Simulation summary

| compound | symmetry | functional | B$_0$ [GPa] | measured |
|---|---|---|---|---|
| orthorhombic Cu$_2$TaNb$_3$Sb$_6$ | Fmm2 | PET-OMAD-S (machine-learned potential) | 128 | - |
| TaWN | P4/nmm | DFT (PBEsol) | 344 | - |
| Y5IrZn4 | P4/mmm | SevenNet-l3i5 (machine-learned potential) | 69 | - |
| monoclinic Ge$_3$Sn$_3$Si$_2$ | Cm | GFN1-xTB (tight binding) | 70 | - |
| Ti4SnN2O | P-6m2 | DFT (PBEsol) | 192 | - |
| monoclinic KGaSe$_2$ | C2/c | DFT (r2SCAN) | 17 | - |
| tetragonal Zr$_2$Co | I4/mcm | MACE-MPA-0 (machine-learned potential) | 121 | bulk modulus = 100 GPa (tetragonal CuAl2-type, 303 K, high-pressure synchrotron XRD) |
| cubic TiRhAs | F$\bar{4}$3m | DFT (LDA) | 183 | - |
| YAgHfS4 | Imma | DFT (PBEsol) | 72 | - |
| YLuCu4O8 | I-4 | MACE-MPA-0 (machine-learned potential) | 156 | - |
| CsNa5Bi2 | P3m1 | DFT (PBEsol) | 13 | - |
| cubic BeZn$_3$Se$_4$ | P$\bar{4}$3m | PET-MAD-S 1.6 (machine-learned potential) | 64 | - |
| CuAgIn2Sn2Se8 | Imm2 | PET-OMAD-S (machine-learned potential) | 61 | - |
| cubic PdSeS | P2$_1$3 | MACE-MPA-0 (machine-learned potential) | 69 | - |
| tetragonal YCu$_4$Zn$_2$ | I4/mmm | PET-MAD-S 1.6 (machine-learned potential) | 100 | - |
| orthorhombic Cd$_2$ZnS$_2$Te | Imm2 | PET-MAD-S 1.6 (machine-learned potential) | 54 | - |